Simulation summary

formula & space group & method & calculated electronic band gap [eV] & observed \\
\hline
TiO$_{2}$ & Pmmn, No. 59 & r²SCAN+D4 & 3.48 & TiO2 (TiO2(B)): band gap = 3.0 eV (n-type) \\
GeSiO$_{4}$ & I-4, No. 82 & PBEsol & 4.75 & - \\
Bi2MoO6 & Aea2 & HSE06 & 3.19 & Bi2MoO6 (orthorhombic Aurivillius (gamma), Pca21): band gap = 2.48 eV (powder, UV-vis diffuse reflectance) \\
TlPb2Ta3O10 & Pmm2 & r2SCAN & 2.70 & - \\
tetragonal gamma-LiAlO$_{2}$ & - & HSE06 & 6.55 & - \\
K$_{2}$GaAlTe$_{4}$ & P4$_{2}$/mcm, No. 132 & G0W0 with spin-orbit coupling & 2.28 & - \\
KSnSeCl & Pmn21 & evGW0 & 1.86 & - \\
Ni2AlSi & P63/mmc & r2SCAN & 0.00 & - \\
Na$_{4}$ZnPCl$_{3}$ & P6$_{3}$/mmc, No. 194 & HSE06 & 2.50 & - \\
ScAlBr$_{6}$ & P312, No. 149 & HSE06 & 4.08 & - \\
SrSO4 & P21/c & r²SCAN+rVV10 & 6.88 & - \\
NaLiZn$_{2}$Sb$_{2}$ & I-42d, No. 122 & HSE06 & 1.06 & - \\
HF & Cmc2$_{1}$, No. 36 & GW (G₀W₀@r²SCAN) & 13.96 & - \\
GeNa$_{2}$S$_{4}$Zn & I$\bar{4}$ & r²SCAN+rVV10 & 3.03 & - \\
Ca$_{2}$ScNbO$_{6}$ & R3, No. 146 & HSE06 & 5.19 & - \\
NaHg$_{2}$AlBr$_{6}$ & P1, No. 1 & HSE06 & 4.02 & - \\